First-principles data

hybrid DFT (HSE06) gives a nanosheet of CrOCl (chromium(III) oxychloride) an electron affinity of 4.36 eV.

hybrid DFT (HSE06) gives the α-cristobalite silica (100) surface (t_film = 5.0 Å) an electron affinity of 2.39 eV. Experiment gives SiO2 (phase not stated) an electron affinity of 0.9 eV.

rev-vdW-DF2 gives a nanosheet of paraguanajuatite (bismuth selenide) (2-layer slab) an electron affinity of 5.31 eV.

revPBE gives the ScInAlN3 (11-20) surface [P3m1] (t_film = 6.2 Å) an electron affinity of 3.73 eV.

HSE06@PBE predicts that the CdPbSSe (11-20) surface [R3m] (t_film = 8.1 Å) has an electron affinity of 3.40 eV.

DFT (LDA) predicts that the wurtzite zinc oxide (10-10) surface [P63mc] (t_film = 8.5 Å) has an electron affinity of 5.24 eV. As measured, it has an electron affinity of 4.6 eV ((10-10) face).

HSE06@PBE gives a (100) film of HfO2 (about 8 Å thick, with Se for the outermost O) an electron affinity of 4.39 eV.

DFT (r2SCAN) predicts that the chalcopyrite zinc tin antimonide (110) surface (t_film = 8.9 Å) has an electron affinity of 4.50 eV.

DFT (LDA) predicts that the (110) surface of GeSe2 [I-42d] (15.0 Å film) has an electron affinity of 4.98 eV.

DFT (r2SCAN) predicts that a (010) slab of YNbO4 (yttrium niobate) [Imm2] (t_film = 9.9 Å) has an electron affinity of 3.09 eV.

HSE06@PBE gives a sheet of Zr4N4Cl3I (remark: doubtful) an electron affinity of 4.11 eV.

PBE0@PBE predicts that a nanosheet of orthorhombic antimony selenide [Pnma] (1 monolayer) has an electron affinity of 3.86 eV. In the lab, Sb2Se3 (Pnma) shows an electron affinity of 4.15 eV.

rSCAN predicts that the (11-20) surface of In2CS [P3m1] (3.8 Å film) has an electron affinity of 4.00 eV.

HSE06@PBE gives the SiGe2N4 (010) surface [P21/m] (t_film = 4.5 Å) an electron affinity of 5.09 eV.

PBE+D3(BJ) predicts that a nanosheet of BiSbTe3 [R3m] (2-layer slab) (remark: doubtful) has an electron affinity of 4.31 eV.

DFT (PBEsol) gives the Mg3ZnSe4 (11-20) surface [R-3m] (t_film = 3.8 Å) an electron affinity of 3.55 eV.